Simulation summary

| formula | space group | case | theory | remark | result | expt. |
|---|---|---|---|---|---|---|
| InAl7N2P6 | Pmm2 | -1.2% uniaxial strain along [010] | GFN1-xTB (tight binding) | - | energy relative to the unstrained structure 0.783 meV atom⁻¹; longitudinal stress in uniaxial tension (+) or compression (−) -1.068 GPa | - |
| tetragonal intermetallic Ir8Cu | I4/mmm, tetragonal | - | PBEsol | - | mean atomic volume 13.9 Å³ per atom | - |
| orthorhombic intermetallic Zr2TiCo3Cu6 | Fmmm, orthorhombic | -1.6% biaxial strain in the (001) plane | HSE06 | - | calculated band gap 0.00 eV | - |
| tetragonal CsBe4As3 (cesium beryllium arsenide) | P4/mmm, tetragonal | -3% uniaxial strain along [001] | PBEsol+D3 | doubtful | CBM effective mass 0.33 m_0 | - |
| trigonal NbVInC (niobium vanadium indium carbide) | P-3m1, trigonal | - | mBEEF | - | near-Fermi-level density of states (DOS, window half-width ≈ 0.2 eV) 0.606 states/eV per atom | - |
| rhombohedral MgAl2SnO6 (magnesium aluminum tin oxide) | R3, rhombohedral | - | HSE06 | - | mean atomic volume 9.7 Å³ per atom | - |
| RuIrNi3Al5 | P-1 | P-1 order with 67% unlike pairs | PET-OMat-S (machine-learned potential) | - | mean atomic volume 13.8 Å³ per atom | - |
| tetragonal TiCo5Ge4 (titanium cobalt germanide) | P4/mmm, tetragonal | - | PET-OMat-S (machine-learned potential) | without LO-TO splitting | highest optical phonon frequency at Γ 251 cm^-1 | - |
| rhombohedral Sn2Ge2Si3 | R3m, rhombohedral | +1.6% biaxial strain in the (0001) plane | SCAN | - | mean atomic volume 25.4 Å³ per atom | - |
| cubic La2SbSe | Fd-3m, cubic | - | PBEsol | - | mean atomic volume 30.4 Å³ per atom | - |
| rhombohedral intermetallic Co3CuAl3 | R3m, rhombohedral | - | PBEsol+DMFT | - | max. long-lived d moment (PM state) 1.130 μ_B; maximum instantaneous local moment of a d shell 1.736 μ_B; quasiparticle mass enhancement 2.377 | - |
| cubic intermetallic EuHg | Pm-3m, cubic | - | r2SCAN | - | mean atomic volume 28.9 Å³ per atom | volume = 29.21 Å³/atom (diffraction) |